Crystal  Symmetry  System  Functional  Remark  Result  experiment
Mg7ZnO8  Pmmm  P substituting for O (site 1 of 4), 1 in 16  r²SCAN  -  a 3.028 angstrom; b-axis length 6.142 angstrom; lattice constant c 8.571 angstrom; mean distance between the dopant and its 6 nearest neighbours 2.331 angstrom; ΔV/V (per-atom volumes) 7.146 %  -
Fr3Ag3Sb2  R-3m  -  PET-MAD-S 1.6 (machine-learned potential)  -  volume 39 Å3/atom  -
Fe2Pt5Pd5  C2/m  Ag replacing Pt (next to 2 Fe, 7 Pd and 3 Pt), 1 in every 15 substituted  GGA-PBEsol  -  D(E) averaged from about 0.4 eV below to about 0.4 eV above EF 0.958 states/eV per atom; DOS spin polarization near EF -11.85 %; net spin magnetization integrated over the cell 26.43 μB; maximum local spin moment 3.259 μB  -
Zr2N  I41/amd  (001)-oriented surface, film thickness 4.8 Å  r²SCAN  -  calculated bandgap 0.0 eV  -
RbKI2O6  Pm  neutral missing O atom (3-fold site), 30-atom supercell, referenced to the pure elements  HSE  doubtful: two programs disagree under PBEsol  defect formation energy 1.4 eV  -
TaSi2 (tantalum disilicide)  P3212  Ti replacing Si, 1 in every 18 substituted  OFR2  doubtful: it includes the strain energy of another functional's geometry  substitution energy 0.8 eV  -
triclinic bismuth orthotantalate  -  Ir replacing Ta (site 1 of 2), 1 in every 4 substituted  HSE  -  calculated HOMO-LUMO gap 1.567 eV; net spin magnetization integrated over the cell 2 μB; maximum local spin moment 0.850 μB  -
Rb2Te5  C2/m  -  r²SCAN  -  a 11.71 angstrom; b-axis length 9.282 angstrom; lattice constant c 5.828 angstrom  a = 12.144, b = 9.124, c = 5.75 Å (experimental cell quoted from ICSD 30734, on the paper's own axes)
Ba3SrCu4O8  Cm  -  GGA-PBEsol  -  mean bond length at the Sr site for 7-fold coordination 2.682 angstrom; mean bond length at the Ba site for 7-fold coordination 2.723 angstrom  -
TiNb2Mo4Al  R-3m  -  HSE  doubtful: it includes the strain energy of another functional's geometry  E_f -0.1 eV/atom  -
orthorhombic perovskite barium hafnium sulfide  -  (001)-oriented surface, film thickness 6.9 Å  SG4  doubtful: the cells may differ in a second way, such as a distortion that only some of them made, so their differences needn't come from the stated change  electron affinity (EA) 4.0 eV  -
Rb2PbCd2Se4  C2/m  -  HSE  -  volume 32 Å3/atom  -
Cs2RbMnO4  Imm2  -  GAM  -  maximum local spin moment 1.803 μB  -
Mo3S2SeTe3  Cm  2D form, 1-layer  r²SCAN+rVV10  doubtful  ionization energy 5.6 eV  -
PtIn4  P4/nbm  (101)-oriented surface, film thickness 8.5 Å  r²SCAN  -  work function 4.3 eV  -
La2Pd3IrSn4  C222  Zn replacing Pd (4-fold site), 1 in every 9 substituted  HSE  -  D(E) averaged from about 0.4 eV below to about 0.4 eV above EF 0.443 states/eV per atom  -
RuNiCu8Al2  P3m1  Au replacing Ni, 1 in every 4 substituted  vdW-DF3-opt1  -  D(E) averaged from about 0.4 eV below to about 0.4 eV above EF 0.526 states/eV per atom  -
Mg4TeSeS10  P-1  -  r²SCAN  -  D_calc 3.050 g/cm^3; avg. NN distance rNN 2.359 angstrom; a 6.572 angstrom; b-axis length 6.823 angstrom; lattice constant c 8.771 angstrom; mean bond length at the Te site for 6-fold coordination 2.703 angstrom  -
Mn3Ge  Pm-3m  Pt replacing Ge, 1 in every 8 substituted  r²SCAN  doubtful  substitution energy -0.7 eV  -
IrSn2  Fm-3m  -  optB86b-vdW  -  D(E) averaged from about 0.4 eV below to about 0.4 eV above EF 0.451 states/eV per atom  -
CoNi2B  Cmcm  (110)-oriented surface, film thickness 5.2 Å  r²SCAN  doubtful: it includes the strain energy of another functional's geometry  surface energy per unit area 2.5 J/m2  -
InSbGeTe4  R3m  2D form, N = 2 layers  r²SCAN+rVV10  -  cleavage energy 0.4 J/m2  -
RbO3  P21/c  -  GGA-PBEsol  -  volume 17 Å3/atom  -
Hf4AuGaN2  P-6m2  (11-20)-oriented surface, film thickness 4.8 Å  MACE-MPA-0 (machine-learned potential)  -  surface energy per unit area 1.6 J/m2  -
YAg5Al7  C2  neutral Ag vacancy (next to 4 Ag and 6 Al), 26-atom cell  GGA-PBEsol  -  D(E) averaged from about 0.4 eV below to about 0.4 eV above EF 0.274 states/eV per atom  -
V8Ru  I4/mmm  -  GGA-PBEsol  -  E_f -0.2 eV/atom  -
Ba2PN3  Cmcm  (110)-oriented surface, film thickness 5.5 Å  GGA-PBEsol  -  electron affinity (EA) 1.9 eV  -
TiTaMoRu  F-43m  neutral Ta-on-Ti antisite, 32-atom cell, from the pure elements  GGA-PBEsol  -  defect formation energy 0.1 eV  -
Pd3PtSi8  C2/m  -  HISS  -  formation energy referenced to the Pnnm phases of PtSi2 and PdSi2 2.871 meV/atom  -
SrCaGa2  Amm2  -  PET-OMat-S (machine-learned potential)  without LO-TO splitting  ω_max(Γ) 178 cm-1  -
ScCu2Al  Fm-3m  neutral Al-on-Cu antisite, 32-atom cell, from the pure elements  GGA-PBEsol  -  defect formation energy 0.3 eV  -
CoCu5Al  R3m  (11-20) surface, 6.4 Å film  r²SCAN  -  surface energy per unit area 1.6 J/m2  -